Simulation summary

formula  symmetry  system  method  remark  result  experiment
MgO2  Pa-3  -1% biaxial strain in the (001) plane  r2SCAN  without LO-TO splitting  highest-frequency Γ mode without LO–TO splitting 917 cm⁻¹  -
Ca4F4OS  C2/m  -  PBEsol  without LO-TO splitting  highest-frequency Γ mode without LO–TO splitting 369 cm⁻¹  -
InSbSn2  R3m  -  HSE06  -  average volume per atom 28.9 A^3/atom  -
S2Sc3Se2  C2/m  -  HSE06  -  average volume per atom 21.1 A^3/atom  -
Fe2CoZn  P4mm  -  WC  -  DOS within ~0.2 eV of EF 0.824 states/eV per atom; mean magnitude of the group velocity on the Fermi surface 2.301 10⁵ m/s; DOS spin polarization near EF -57.17 %; largest on-site spin moment 2.580 μB  -
Co2InY2  Immm  -  HSE06  -  DOS within ~0.4 eV of EF 0.377 states/eV per atom; DOS spin polarization near EF -9.27 %; largest on-site spin moment 1.916 μB  -
Hf2NPd  P6_3/mmc  -  mBEEF  -  average volume per atom 14.8 A^3/atom  -
Cs2F6LiNa3  C2  -  r2SCAN  -  softest optical mode frequency at q = 0 (negative if unstable) 38.84 cm⁻¹; ε∞ (isotropic average) 2.113; orientationally averaged refractive index in the long-wavelength limit 1.454  -
Ga3InP4  Pm  under an applied pressure of 6 GPa  HSE06  -  cell length a 6.344 Å; b lattice parameter 3.837 Å; lattice parameter c 6.676 Å; density 4.576 g cm⁻³; mean nearest-neighbor separation 2.335 Å; minimum distance from In to its nearest neighbors 2.449 Å  -
Pb6SSe5  C2/m  -1% isotropic strain within the (100) plane  HISS  -  calculated Eg 0.72 eV  -
Ta5Mo  P-3m1  -  MS-PBEl  -  average volume per atom 17.3 A^3/atom  -
CdClO2Sb  P2_1/m  -  r2SCAN  -  cell length a 6.164 Å; b lattice parameter 3.975 Å; lattice parameter c 7.629 Å; density 5.519 g cm⁻³; mean nearest-neighbor separation 2.184 Å; lattice parameter β (conventional cell) 103.8 degrees  -
HfV5  P-3m1  -  BEEF-vdW  -  average volume per atom 14.9 A^3/atom  -
Br2I4Li5Na  Cmmm  -  evGW0@PBEsol  -  calculated Eg 5.96 eV  -
tantalum digermanide  I4/mcm  -  PBEsol  -  formation energy per atom -0.06 eV per atom  -
Cl2O4PbSb2Sr  Amm2  -  GW (G₀W₀@r2SCAN)  -  calculated direct gap Eg,dir 4.128 eV  -
O8Si2TiW  Imm2  -  HSE06  -  calculated Eg 1.57 eV  -
RhSn  P2_13  -  MS-B86bl  -  DOS within ~0.2 eV of EF 0.277 states/eV per atom  -
Ag3Nb4  P6/mmm  -  MACE-MPA-0 (machine-learned potential)  -  elastic stiffness constant C44 29.47 GPa; VRH Poisson's ratio 0.369; longitudinal acoustic velocity (polycrystalline average) 4.500 km s⁻¹; polycrystalline shear wave velocity 2.052 km s⁻¹; θD from elastic constants 263.6 K  -
Ti4W  I4/m  -  HSE06  -  calculated Eg 0.00 eV  -
P3Rh4Y  P4/mmm  lattice parameters set to CaRh4P3 values  HSE06  -  DOS within ~0.2 eV of EF 0.307 states/eV per atom  -
LaNi2P2  I4/mmm  -  PET-OMat-S (machine-learned potential)  -  average volume per atom 15.6 A^3/atom  volume 15.47 Å³/atom (diffraction)
Au4CuY  R3m  -  r2SCAN  -  density 14.26 g cm⁻³; mean nearest-neighbor separation 2.752 Å; cell length a 5.525 Å; lattice parameter c 12.42 Å; average distance from the Cu site to its 6 nearest neighbors 2.614 Å  -
AgBa2Br5  C2/c  -  LDA  doubtful: it includes the strain energy of another functional's geometry  formation energy per atom -2.13 eV per atom  -